compound & space group & system & experimental value & theory & result \\
\hline
orthorhombic CdSiAsN & I2₁2₁2₁ & - & - & DFT-PBEsol & density of states N(E) averaged over approximately E_F ± 0.2 eV 0.049 states/eV per atom \\
monoclinic PtCuSc₃ & P2/m & - & - & WC & density of states N(E) averaged over approximately E_F ± 0.2 eV 0.940 states/eV per atom \\
monoclinic In₅N₂As₂Sb & Cm & - & - & DFT-PBEsol & density of states N(E) averaged over approximately E_F ± 0.2 eV 0.133 states/eV per atom \\
orthorhombic Al₂Co₃Mn & Cmmm & at 8 GPa & - & DFT-PBEsol & density of states N(E) averaged over approximately E_F ± 0.2 eV 0.441 states/eV per atom; spin polarization near E_F 75.34 %; highest spin moment of any atom 2.584 Bohr magnetons \\
MnCoCd2 & P4/mmm & - & - & rVV10 & density of states N(E) averaged over approximately E_F ± 0.2 eV 0.800 states/eV per atom; ⟨v_F⟩ 3.239 10⁵ m/s; spin polarization near E_F -55.10 %; highest spin moment of any atom 3.635 Bohr magnetons; MAE (positive for easy axis) -0.143 meV per atom; MAE per unit volume (positive for easy-axis anisotropy) -1.383 MJ/m³ \\
fct iron platinum & - & - & ordered moment = 2.8 μB (for Fe, by neutron diffraction, on a bulk sample); FePt (face-centered tetragonal, P4/mmm): magnetic anisotropy constant = 7 MJ/m³ & DFT-PBEsol & density of states N(E) averaged over approximately E_F ± 0.2 eV 0.643 states/eV per atom; ⟨v_F⟩ 5.045 10⁵ m/s; spin polarization near E_F -35.21 %; highest spin moment of any atom 2.857 Bohr magnetons; MAE (positive for easy axis) 1.464 meV per atom; MAE per unit volume (positive for easy-axis anisotropy) 17.49 MJ/m³ \\
monoclinic SeTe & C2/m & - & - & r²SCAN+D4 & density of states N(E) averaged over approximately E_F ± 0.2 eV 0.308 states/eV per atom \\
tetragonal ZrAgNO & P4/mmm & - & - & DFT-PBEsol & density of states N(E) averaged over approximately E_F ± 0.2 eV 0.226 states/eV per atom; ⟨v_F⟩ 6.350 10⁵ m/s \\